{"formula": "Cd3MgSTe3", "sg": "#160", "xc": "r2SCAN", "mean atomic volume [Å^3/atom]": 32.3}
{"formula": "CaF2", "sg": "#225", "case": "+1.5% strain along the [110] axis, no transverse cell relaxation", "xc": "HSE06+BSE", "binding energy of the first direct exciton [eV]": 1.320, "photon energy of the first optically allowed exciton resonance [eV]": 8.240, "RI at 589 nm (incl. excitons)": 1.571, "measured": "unstrained CaF2 (Fm-3m): exciton binding energy 1 eV (single crystal, from exciton peak to conduction band bottom, spectra accuracy about 0.6 eV, X-ray emission/quantum yield spectra), refractive index 1.434 (average index)"}
{"formula": "NiCuIn4", "sg": "P4/mmm", "case": "at 3 GPa", "xc": "r2SCAN", "theoretical energy gap [eV]": 0.00}
{"formula": "Ca4As2HI", "sg": "R-3m", "xc": "PBEsol", "remark": "without LO-TO splitting", "maximum zone-center phonon frequency (no LO-TO splitting) [cm⁻¹]": 664}
{"formula": "InGa3Al3Sb7", "sg": "#160", "xc": "PBEsol", "shear modulus (VRH average) [GPa]": 27.53, "Young's modulus (Voigt–Reuss–Hill average) [GPa]": 69.92, "single-crystal elastic constant C11 [GPa]": 91.10, "single-crystal elastic constant C12 [GPa]": 32.93, "single-crystal elastic constant C13 [GPa]": 27.16, "single-crystal elastic constant C33 [GPa]": 98.93}
{"formula": "hexagonal delafossite ScCuO2", "case": "pressurized to 5 GPa", "xc": "PBEsol", "mean atomic volume [Å^3/atom]": 12.2, "measured": "ScCuO2 (P63/mmc) at ambient pressure: volume 12.77 Å³/atom (100 K, diffraction)"}
{"formula": "NbMoN", "sg": "#129", "xc": "AM05", "N(E) within ~0.2 eV of EF [states/eV per atom]": 0.297}
{"formula": "FeCuN", "sg": "#129", "case": "pressurized to 12 GPa", "xc": "CHGNet 0.3.0 (machine-learned potential)", "remark": "without LO-TO splitting", "maximum zone-center phonon frequency (no LO-TO splitting) [cm⁻¹]": 457}